First-principles data

Formula	Symmetry	System	Theory	Remark	Result	experiment
Al₂CuRh	#25	-	DFT-PBEsol	-	density of states within about 0.4 eV of the Fermi level 0.314 states/eV per atom	-
WSeS	C2/m	sheet, 3 layers	PBE+D3(BJ)	-	theoretical band gap 1.1 eV	WSeS (P3m1): optical gap = 1.84 eV (film, 1 layer, photoluminescence band centre)
gold (Au)	-	(110) face, 5.7 Å film	DFT-PBE	-	work function 5.0 eV	work function = 5.28 eV (fcc, (110) 1x2 reconstructed, (110) face, UPS secondary electron cut-off)
germanium nitride (Ge₃N₄)	#220	neutral F interstitial (Fᵢ), 28-atom cell	DFT-PBE	-	largest shift of a host atom 0.255 Å	-
Y₂CaSe₄	#10	-	HSE06@PBE	-	theoretical band gap 2.1 eV	-
TiC2O6	C222	-	DFT-PBE	doubtful	hole mass (harmonic mean over directions) 2.188 m_e	-
cubic potassium hexabromoplatinate(IV)	#225	(111) face, 11.5 Å film	PW91	-	ionization energy 6.2 eV	-
delafossite silver aluminate	#166	-	DFT-PBE	-	theoretical smallest direct gap 2.939 eV	-
hafnium oxide (HfO₂)	#137	(100) face, 5.4 Å film	DFT-r2SCAN	-	theoretical band gap 3.1 eV	bulk HfO2 (monoclinic, P21/c): band gap = 5.7 eV
Co₂LaGe₂	#139	(101) face, 11.4 Å film	revPBE	-	work function 4.1 eV	-
alpha-arsenic telluride	#12	(100) face, 13.9 Å film	PET-MAD-S 1.6 (machine-learned potential)	-	surface energy 0.1 J/m²	-
BeCd₅S₃Se₃	#156	P-on-S substitution (PS) (site 1 of 3), 1 in 12	DFT-PBEsol	doubtful: the moment doesn't fit the electron count, so bands are partly filled on this k-mesh	net spin moment of the cell 0.556 μB; largest spin moment on one atom 0.122 μB	-
orthorhombic Bi2Se3	Pnma	(100) surface, 17.5 Å film	PBE+D3(BJ)	-	theoretical smallest direct gap 1.050 eV	bulk Bi2Se3 (R-3m): band gap = 0.3 eV (298 K)
monoclinic TaS3	P21/m	P substituting for S (site 6 of 9), 1 in 36	PBE+D3(BJ)	-	density of states within about 0.4 eV of the Fermi level 0.124 states/eV per atom	-
Zr₃SiO₈	#65	Sb-on-Zr substitution (SbZr) (site 2 of 2), 1 in 6	AM05	doubtful	net spin moment of the cell 0.258 μB; largest spin moment on one atom 0.032 μB	-
L12 FePd₃	-	Zn-on-Fe substitution (ZnFe), 1 in 8	DFT-PBE	-	density of states within about 0.4 eV of the Fermi level 0.983 states/eV per atom; spin polarisation near the Fermi level -39.45 %; net spin moment of the cell 29.27 μB; largest spin moment on one atom 3.257 μB	-
ordered PtS₀.₂₅Se₁.₇₅	#6	freestanding sheet, 2 layers	r2SCAN+rVV10	-	theoretical smallest direct gap 0.881 eV	-
BiSeI	Pnma	Pb substituting for Bi, 1 in 8	DFT (LDA)	doubtful: it includes the strain energy of another functional's geometry	substitution energy 0.6 eV	-
ordered In₀.₂Ga₀.₂Al₀.₆As	#160	(11-20) face, 8.2 Å film	DFT-PBE	-	mean distance to the nearest neighbour 2.480 Å; distance between the film's outermost nuclei 7.228 Å; shortest distance between two atoms 2.447 Å	-
GeSi₂N₄	#11	(010) face, 4.4 Å film	WC	-	ionization energy 5.8 eV	-
AlGa₂As₂Sb	#119	(100) face, 8.4 Å film	PET-OMat-S+D3(BJ) (machine-learned potential)	-	surface energy 0.8 J/m²	-
wurtzite zinc telluride	#186	(10-10) face, 14.8 Å film	DFT-PBE	-	electron affinity 3.7 eV	ZnTe (F-43m): electron affinity = 3.5 eV (300 K)
ordered Sb₂Se₀.₅Te₂.₅	#8	(010) face, 6.3 Å film	PET-OMat-S (machine-learned potential)	-	surface energy 0.3 J/m²	-
ordered MoSi₀.₅Ge₀.₅	#4	(100) face, 9.9 Å film	DFT-PBEsol	-	work function 4.4 eV	-
PdCoFe₂	#123	(110) face, 7.6 Å film	revPBE	doubtful: it includes the strain energy of another functional's geometry	surface energy 1.8 J/m²	-
NiPtSi	#119	-	SevenNet-0 (machine-learned potential)	without LO-TO splitting	highest zone-center phonon 333 cm⁻¹	-
Tl₃Th	-	(111)-oriented film, about 11 Å thick, with La for the outermost Th	DFT-PBEsol	doubtful	density of states within about 0.2 eV of the Fermi level 0.634 states/eV per atom	-
PtSeS	#156	neutral O interstitial (Oᵢ), 36-atom cell	r2SCAN+D3(BJ)	-	largest shift of a host atom 0.295 Å	-
galena (lead sulfide)	#225	-	DFT-PBEsol	-	volume 26 Å³ per atom	volume = 26.15 Å³/atom (diffraction)
InAlPAs	Cc	neutral Al-on-As antisite, 32-atom cell	DFT-PBEsol	-	mean outward shift of the defect site's first shell of neighbours 0.064 Å; largest shift of a host atom 0.168 Å	-
ZrTi2	P6/mmm	-	DFT-PBE	-	density of states within about 0.4 eV of the Fermi level 1.117 states/eV per atom	-
ilmenite nickel titanate	-	Fe-on-Ni substitution (FeNi), 12.5% Fe	DFT-HSE06	not the ground state; doubtful	theoretical widest gap near the Fermi level 1.922 eV	-